Computed values

[r2SCAN] Cd₃Se₄Zn in Amm2: calculated E_gap = 1.3 eV
[HISS+SOC] Ag₂BaGeS₄ in I222 (remark: doubtful): calculated E_gap = 2.3 eV; vs observed: Ag2BaGeS4 (I-42m): band gap = 2.02 eV (powder, UV-Vis-NIR diffuse reflectance)
[HSE06] Ge₂Pb in Imm2: calculated E_gap = 0.0 eV
[HSE06] Y6C3Se2S in C2/m, +0.5% biaxial strain in the (001) plane: calculated E_gap = 0.5 eV
[LDA] BaCa₂Sn₂Sr in Pmn2₁: calculated E_gap = 0.2 eV
[evGW@r2SCAN] BCl₂CsO₃Zn₂ in R32, -1% biaxial strain in the (0001) plane: calculated E_gap = 7.5 eV
[HSE06] Ga2AsPS6Se2 in P1: calculated E_gap = 2.6 eV
[HSEsol] AlAs₂In₃Sb₂ in P3m1, -2% uniaxial strain along [0001]: calculated E_gap = 0.2 eV
[HISS] AlPdRhZn in Imm2: calculated E_gap = 0.0 eV
[HSEsol] AgRhRuZr in F4̄3m, on the lattice of MgZrRuRh: calculated E_gap = 0.0 eV
[optB86b-vdW] Nb₃Ta₂Ti in P4/mmm: calculated E_gap = 0.0 eV
[HSE06] I₃In₂Na in Immm, -3% biaxial strain in the (010) plane: calculated E_gap = 2.0 eV
[WC] Al₃CoNiRu in P4mm, -2% biaxial strain in the (110) plane: calculated E_gap = 0.0 eV
[HSE06] AsGeNi₂Y in I4mm, on the lattice of YNi2GeP: calculated E_gap = 0.0 eV
[r2SCAN] SrZn2 in Imma, on the lattice of SrAl2: calculated E_gap = 0.0 eV
[r2SCAN-L] Sr2Ni2OSe2F2 in I4/mmm, at 12 GPa: calculated E_gap = 0.0 eV
[HSE06] AuPt₂ in Immm: calculated E_gap = 0.0 eV
[TASK] Ga₂Hf₂O₇ in C2/m: calculated E_gap = 4.7 eV
[PBEsol] MnP-type nickel monosilicide in Pnma, +2% biaxial strain in the (100) plane: calculated E_gap = 0.0 eV; vs observed: unstrained NiSi (Pnma): band gap = 0 eV (metallic, no gap)
[DD-r2SCANH+SOC] HgP₄Si₂Zn in I4̄: calculated E_gap = 2.2 eV
[HSE06] Ga₂PSb in R3m, +2.4% uniaxial strain along [0001], other dimensions held: calculated E_gap = 0.0 eV
[PBEsol+D3(BJ)+U+SOC] Cd₃Hg₃S₂Se₄ in P3m1: calculated E_gap = 0.0 eV
[GW (G0W0 from HSE06)] Ba2GaTaO6 in Fm-3m: calculated E_gap = 6.0 eV
[GW (G0W0 from r2SCAN)] SiTe (silicon monotelluride) in Cmc2₁, -1% biaxial strain in the (010) plane: calculated E_gap = 1.2 eV; vs observed: unstrained SiTe (amorphous): optical gap = 1.24 eV (mobility edge to mobility edge transition, pump-probe reflectivity)
[PBEsol] AgBiO₄Zn in I4̄: calculated E_gap = 0.0 eV
[PBEsol] Ba2La2O2Se2S in C2/m: calculated E_gap = 1.8 eV
[GW (G0W0 from PBE)] rock-salt magnesium selenide: calculated E_gap = 3.0 eV; vs observed: MgSe (zinc blende, F-43m): band gap = 4.05 eV (300 K)
[r2SCAN+D3(BJ)] C₆HfSi₃Ta₂ in P3m1: calculated E_gap = 0.0 eV
[LDA] La6AsP3Se2 in C2: calculated E_gap = 0.0 eV
[HSE12] Ba2Br5 in Ibam: calculated E_gap = 0.0 eV
[HSE06] Hf₂NZn in R3̄m: calculated E_gap = 0.0 eV
[DD-RSH-CAM] GaO₃Si in P3̄1m: calculated E_gap = 7.1 eV